Computed values

| Crystal | Space group | Case | expt. | Method | Remark | Calculated largest spacing between adjacent energy levels near the Fermi level [eV] | Calculated energy gap between occupied and unoccupied states [eV] |
|---|---|---|---|---|---|---|---|
| ordered In<sub>0.4</sub>Ga<sub>0.4</sub>Al<sub>0.2</sub>P | No. 8 | point defect Se<sub>P</sub> (next to 1 Al and 3 Ga), 1 in 15 | - | GGA-PBEsol | - | 1.243 | 0.000 |
| SnSSe | No. 186 | under +1.6% of biaxial strain in the (0001) plane (on the ordered crystal's own axes) | SnSSe (alloy, P-3m1): band gap 1.59 eV (nanostructure, diffuse reflectance) | HSE | - | 1.121 | 1.121 |
| ordered InGa<sub>0.5</sub>Al<sub>0.5</sub>O<sub>3</sub> | No. 187 | - | - | LDA | - | 1.784 | 1.784 |
| WSSe | No. 164 | neutral point defect Vac<sub>Se</sub>, 24-atom cell | WSSe (P3m1): optical gap 1.89 eV (film, 1 layer, 4 K, reflectance contrast and photoluminescence) | PBE+D3(BJ) | - | 0.264 | 0.264 |
| Si<sub>2</sub>CGe | No. 122 | - | - | LDA | - | 0.466 | 0.466 |
| MnSe | No. 166 | neutral point defect Vac<sub>Mn</sub>, 28-atom cell | undoped MnSe (NaCl type, Fm-3m): band gap 2.5 eV | TPSS | doubtful: the moment doesn't fit the electron count, so bands are partly filled on this k-mesh | 0.617 | 0.000 |
| Li<sub>2</sub>O | No. 225 | - | band gap 8.0 eV (single crystal) | HSE06@PBE | - | 6.608 | 6.608 |
| ScAlO<sub>3</sub> | No. 161 | - | - | PBE0 | - | 7.430 | 7.430 |
| γ-Sn<sub>3</sub>N<sub>4</sub> | - | neutral point defect Vac<sub>N</sub>, 28-atom cell | undoped Sn3N4 (Fd-3m): band gap 1.6 eV (powder, soft X-ray absorption and emission spectroscopy) | WC | - | 0.373 | 0.000 |
| ordered AsSbSe<sub>1.5</sub>Te<sub>1.5</sub> | No. 8 | neutral point defect Vac<sub>Te</sub> (site 2 of 3), 30-atom cell | - | PBE0@PBE | - | 0.864 | 0.864 |
| ordered In<sub>0.5</sub>GaAl<sub>0.5</sub>O<sub>3</sub> | No. 146 | neutral point defect In<sub>Al</sub>, 40-atom cell | - | GGA-PBEsol | - | 2.520 | 2.520 |
| bixbyite In2O3 | Ia-3 | - | band gap 2.93 eV (single crystal, photoelectron spectroscopy) | PBE+D3(BJ) | - | 0.935 | 0.935 |
| ordered In<sub>0.25</sub>Ga<sub>0.75</sub>N | No. 6 | - | In0.25Ga0.75N (alloy, wurtzite, P63mc): band gap 2.71 eV (film, spectroscopic ellipsometry) | HSE06@PBE | - | 1.932 | 1.932 |
| ordered Mg<sub>0.5</sub>Zn<sub>0.5</sub>O | No. 115 | point defect Ag<sub>Mg</sub>, 1 in 8 | Mg0.5Zn0.5O (alloy): band gap 4.5 eV (film) | r²SCAN | - | 1.431 | 0.329 |
| ordered BaZr<sub>0.5</sub>Ti<sub>0.5</sub>O<sub>3</sub> | No. 225 | neutral point defect Vac<sub>O</sub>, 40-atom cell | undoped BaZr0.5Ti0.5O3 (alloy, Pm-3m): band gap 3.3 eV (diffuse reflectance) | r²SCAN | doubtful: the moment doesn't fit the electron count, so bands are partly filled on this k-mesh | 1.779 | 0.000 |
| ordered Sn<sub>0.5</sub>Ge<sub>0.5</sub>O<sub>2</sub> | No. 30 | - | - | LDA | - | 1.628 | 1.628 |